Simulation summary

Task: estimate the MACE-MPA-0 (machine-learned potential) result for ordered PtP1.75Sb0.25 [No. 146] (remark: without LO-TO splitting).
Answer: top optical phonon 438 cm-1

Q: What does PET-MAD-S 1.6 (machine-learned potential) give for Nb2CSi [R-3m] (remark: without LO-TO splitting)?
A: The top optical phonon is 615 cm-1.

As measured, Si0.5Ge0.5 (diamond-type random alloy, Fd-3m) has a highest zone-centre phonon of 490 cm⁻¹ (film, 300 K, Raman scattering).
Q: What does GFN1-xTB (tight binding) give for ordered Si0.5Ge0.5 [No. 186] (remark: without LO-TO splitting)?
A: The top optical phonon is 438 cm-1.

Q: What does PET-OMat-S (machine-learned potential) give for NiTaGeSi [No. 31] (remark: without LO-TO splitting)?
A: The top optical phonon is 338 cm-1.

Measurements on unstrained SiC (3-layer polytype, F-43m) find a highest zone-centre phonon of 795 cm⁻¹ (Raman).
Task: estimate the DFT-PBEsol result for 2H-SiC [P63mc] (+2.4% uniaxial strain along [1-100]) (remark: without LO-TO splitting).
Answer: top optical phonon 818 cm-1

Task: estimate the PET-OMat-S (machine-learned potential) result for V2NdBaO5 [No. 123] (remark: without LO-TO splitting).
Answer: top optical phonon 533 cm-1

Q: What does DFT-PBEsol give for marcasite-type OsP2 [Pnnm] (remark: without LO-TO splitting)?
A: The top optical phonon is 537 cm-1.

Q: What does PET-MAD-S 1.6+D3(BJ) (machine-learned potential) give for ordered In0.5Al0.5Sb [No. 122] (remark: without LO-TO splitting)?
A: The top optical phonon is 315 cm-1.

Q: What does DFT-PBEsol give for B4P2AsSb [No. 25] (+2% [001] uniaxial strain) (remark: without LO-TO splitting)?
A: The top optical phonon is 724 cm-1.

Task: estimate the PET-MAD-S 1.6 (machine-learned potential) result for LaAu3 [No. 225] (remark: without LO-TO splitting).
Answer: top optical phonon 116 cm-1

Q: What does PET-OMat-S (machine-learned potential) give for hcp Co [P63/mmc] (-1.2% biaxial strain in the (0001) plane) (remark: without LO-TO splitting)?
A: The top optical phonon is 268 cm-1.

Task: estimate the DFT (r2SCAN) result for a two-dimensional (2D) nanosheet of GeS (uniaxial ε = +1.5% along the shortest lattice translation) (remark: without LO-TO splitting).
Answer: top optical phonon 360 cm-1